At the DFT (LDA) level, ordered Sc₀.₅Al₀.₅N in Pna2₁ (external pressure of 9 GPa) shows a theoretical E_g (direct) of 1.653 eV.
As measured, unstrained TiAl2 (Cmmm) has a volume of 16.09 Å³/atom (diffraction). At the DFT-PBE level, the Ti-Al compound TiAl₂ in Cmmm (+2% uniaxial strain parallel to [010]) shows an average volume per atom of 16 Å3/atom.
According to DFT-PBEsol, ordered Ga₀.₅Al₀.₅As₀.₅Sb₀.₅ in R3m (+2% uniaxial strain parallel to [0001]) has an average volume per atom of 26 Å3/atom.
Experimentally, unstrained Li2CO3 (C2/c) has a static permittivity of 4.9 (291 K, at 200 kHz). At the DFT-PBEsol level, zabuyelite (lithium carbonate) in C2/c ((001) plane strained biaxially by +2.4%, remaining dimensions unchanged) shows a low-frequency dielectric constant of 6.